DFT results

Q: What does GGA-PBEsol give for Al2InN3 (I-4m2, tetragonal) (+0.5% biaxial strain in the (001) plane)?
A: The volume is 12.0 Å³ per atom.

Task: estimate the GGA-PBEsol result for AlIn2NAs2 (P3m1, trigonal).
Answer: volume 21.8 Å³ per atom

Q: What does GGA-PBEsol give for AlInSc2N4 (C2/m, monoclinic) (-2.4% uniaxial strain along [100])?
A: The volume is 10.7 Å³ per atom.

Q: What does HSE give for ZrLu2P3 (I4/mmm, tetragonal)?
A: The volume is 20.0 Å³ per atom.

Q: What does PET-OMAD-S (machine-learned potential) give for Rh5Mg (R32, rhombohedral)?
A: The volume is 13.7 Å³ per atom.

Task: estimate the SevenNet-0 (machine-learned potential) result for RuWTa2 (Fm-3m, cubic).
Answer: volume 16.6 Å³ per atom

Task: estimate the GGA-PBEsol result for cubic perovskite SrSiO3.
Answer: volume 9.8 Å³ per atom
Experiment gives SrSiO3 (C2/c) a volume of 14.92 Å³/atom (293 K, diffraction).

Task: estimate the optB86b-vdW result for Pd2Si (Fm-3m, cubic).
Answer: volume 15.4 Å³ per atom
Experimentally, Pd2Si (P-62m) has a volume of 13.94 Å³/atom (diffraction).